Computed values

Formula & Space group & Case & Theory & Remark & Result & experiment \\
\hline
ordered Sn0.4Ge0.6Se0.6Te0.4 & #160 & under uniaxial strain of +2.4% in the [010] direction, other dimensions fixed & HSE06 & doubtful: the step to a band edge, which was taken from another method's bands, may not hold here & calculated Eg 0.23 eV & - \\
Ti3Hf2C2N3 & R3m & +2.4% biaxial strain in the (0001) plane & PBE & - & unit-cell edge length a 3.209 Å; lattice constant c 37.55 Å; calculated density 8.431 g/cm3; average nearest-neighbor distance 2.217 Å; shortest center-to-vertex distance in the Ti coordination polyhedron 2.174 Å; first-shell Ti bond distance (max.) 2.229 Å & - \\
In2Ca3As4 & #58 & (010)-plane biaxial strain: +3% & PBEsol & doubtful & strain energy 13.11 meV atom⁻¹ & - \\
LiCrO2 (lithium chromium oxide) & #12 & - & AM05+U & - & largest atomic spin magnetic moment 2.842 Bohr magnetons & LiCrO2 (R-3m): ordered moment 2.68 μB (for Cr, neutron diffraction) \\
PtNi3Pb4 & R3m & - & LDA & - & DOS within ~0.2 eV of EF 0.534 states/eV per atom & - \\
Al5Ni4Pt & #123 & - & MACE-MPA-0 (machine-learned potential) & - & E_f -0.72 eV/atom & - \\
Ba2SnZrO6 & P4/mmm & - & SevenNet-l3i5 (machine-learned potential) & - & atomic volume 15.0 Å^3/atom & - \\
ordered Rb0.5Li0.5BaCl3 & #123 & under 3 GPa pressure & PET-MAD-S 1.6 (machine-learned potential) & - & atomic volume 37.5 Å^3/atom & - \\
NiCo3B2 & #42 & ε_[010] = +1.5%, uniaxial & PET-OMat-S (machine-learned potential) & - & strain energy 1.900 meV atom⁻¹; applied uniaxial stress (σ > 0 for tension) 4.721 GPa & - \\
ordered MgSn0.5Ge0.5O3 & #146 & (11-20)-plane biaxial strain: +1% & MACE-MPA-0 (machine-learned potential) & - & atomic volume 10.8 Å^3/atom & - \\
P2-sodium cobalt oxide & #194 & - & PBEsol & - & calculated density 5.072 g/cm3; average nearest-neighbor distance 2.025 Å; unit-cell edge length a 2.886 Å; lattice constant c 10.34 Å; d_min(Co–any atom) 1.924 Å & - \\
α-magnesium sulfate & - & - & LAK & doubtful: it includes the strain energy of another functional's geometry & E_f -2.22 eV/atom & formation enthalpy -2.2195 eV/atom (298 K) \\
AlBN2 & #160 & (0001)-plane biaxial strain: +2% & PET-OMat-S (machine-learned potential) & - & strain energy 10.71 meV atom⁻¹; average in-plane stress (tensile positive) 9.926 GPa & - \\
ordered In0.5Ga0.5P & #166 & - & PBE & - & E_f 0.01 eV/atom & - \\
InSc5N6 & #10 & ε_[010] = +2%, uniaxial & PBE & - & strain energy 4.818 meV atom⁻¹; applied uniaxial stress (σ > 0 for tension) 6.630 GPa & - \\
ordered In0.125Ga0.875P & #156 & (0001)-plane biaxial strain: +2% & GFN1-xTB (tight binding) & - & atomic volume 23.5 Å^3/atom & - \\
Mn2AsBr & #156 & same cell size and shape as Mn2PBr & rVV10 & - & average nearest-neighbor distance 2.480 Å; avg. NN distance at the As site (4 neighbors) 2.452 Å & - \\
TiS (titanium monosulfide) & #187 & ε_[0001] = +2%, uniaxial & PBEsol & doubtful & DOS within ~0.2 eV of EF 0.177 states/eV per atom & - \\
Ru2Ta & #227 & - & PET-MAD-S 1.6 (machine-learned potential) & - & atomic volume 15.3 Å^3/atom & - \\
Pt7Co6Fe & #123 & under 2.5 GPa pressure & PBE & - & DOS within ~0.4 eV of EF 1.121 states/eV per atom; spin polarization around the Fermi energy -58.67 %; largest atomic spin magnetic moment 2.963 Bohr magnetons & - \\
FeSrO2 & #123 & (001)-plane biaxial strain: +1.6% & WC & - & atomic volume 13.2 Å^3/atom & unstrained FeSrO2 (P4/mmm): volume 13.84 Å³/atom (diffraction) \\
MoMgCa2O6 & #87 & - & HSE06@PBE & - & calculated Eg (direct) 4.177 eV & - \\
VCoO4 & #65 & (100)-plane biaxial strain: +1% & PBE & - & unit-cell edge length a 6.210 Å; b lattice parameter 6.382 Å; lattice constant c 2.867 Å; calculated density 5.082 g/cm3; average nearest-neighbor distance 1.891 Å; shortest center-to-vertex distance in the O coordination polyhedron 1.878 Å & - \\
GeSnBr2I2 & R3m & -1.2% uniaxial strain along [1-100] & rev-vdW-DF2 & - & unit-cell edge length a 4.219 Å; lattice constant c 40.07 Å; calculated density 4.841 g/cm3; average nearest-neighbor distance 2.985 Å; shortest center-to-vertex distance in the I coordination polyhedron 3.018 Å; first-shell I bond distance (max.) 3.165 Å & - \\
ordered Ge0.9Si0.1 & #44 & - & PBE+rVV10L & doubtful: the gap is so narrow that the bands may be inverted & hole effective mass mh* harmonically averaged over directions 0.038 m_0 & - \\
cubic Laves phase Co2Nb & - & (110)-plane biaxial strain: -2.25% & PBE & - & calculated density 9.490 g/cm3; average nearest-neighbor distance 2.459 Å; shortest center-to-vertex distance in the Nb coordination polyhedron 2.709 Å; first-shell Nb bond distance (max.) 2.906 Å; strain along the (110) plane normal 1.839 % & - \\
ordered WGe0.5Si0.5O4 & #47 & - & rev-vdW-DF2 & - & DOS within ~0.4 eV of EF 0.316 states/eV per atom & - \\
ordered Hf0.5Zr0.5O2 & #7 & (100)-plane biaxial strain: +1% & LDA & - & hole effective mass mh* harmonically averaged over directions 3.040 m_0; strain energy 2.630 meV atom⁻¹; average in-plane stress (tensile positive) 4.029 GPa & - \\
LiBeAs & P4/nmm & +2% uniaxial strain along [100] & GLLB-SC & - & hole effective mass mh* harmonically averaged over directions 0.322 m_0 & - \\
PbSi7C4Ge4 & #156 & - & SevenNet-l3i5 (machine-learned potential) & - & lowest Γ-point phonon frequency excluding acoustic modes (imaginary reported as negative) 21.52 1/cm & - \\
GaAs (gallium arsenide) & #166 & same cell size and shape as GaP & r2SCAN & - & average nearest-neighbor distance 2.356 Å; avg. NN distance at the As site (4 neighbors) 2.365 Å & - \\
ordered PtPdGe0.5Si0.5 & #47 & - & PBEsol & - & unit-cell edge length a 3.911 Å; b lattice parameter 3.961 Å; lattice constant c 6.101 Å; calculated density 12.36 g/cm3; average nearest-neighbor distance 2.462 Å & - \\